Simulation summary

In the lab, WS2 (single-layer 2H, P63/mmc) shows a hole mass of 0.45 m_e (monolayer, doped, 85 K, ARPES). 3R-WS2 (R3m) (-1% uniaxial strain along [0001]) was studied in r²SCAN+D3(BJ), where its direction-averaged hole mass mh (harmonic mean) equals 0.614 m_0, its E(ε) − E(0) equals 0.279 meV atom⁻¹ and its uniaxial stress (tension positive) equals -0.517 GPa.
Within AM05, Y3CCl5 (P-62m, No. 189) is found to have an effective mass of electrons of 0.35 m_0.
Within optB86b-vdW, Co3Pt3Al2 (Fmmm) (remark: doubtful: it includes the strain energy of another functional's geometry) is found to have a formation enthalpy of -0.45 eV atom⁻¹.
AlBN2 (R3m, No. 160) (-1% isotropic strain within the (0001) plane) was studied in PET-OMat-S (machine-learned potential), where its cell volume per atom equals 8.2 Å³/atom.
Within DFT (LDA), ordered W0.75Mo0.25 (P2/m, No. 10) ([100] axis strained uniaxially by -1.5%) (remark: doubtful) is found to have an E(ε) − E(0) of 4.362 meV atom⁻¹.
A 2D sheet of ordered Sb2S1.5Se1.5 was studied in HSE06@PBE (remark: doubtful), where its electron affinity (EA) equals 4.37 eV.
Within WC, Ge3SSeTe (P3m1) (-1.5% biaxial strain in the (11-20) plane) is found to have a computed smallest direct gap of 0.499 eV.
Within DFT-HSE06, PbTiSr2O6 (P4/mmm, No. 123) is found to have a computed VBM–CBM gap of 1.22 eV.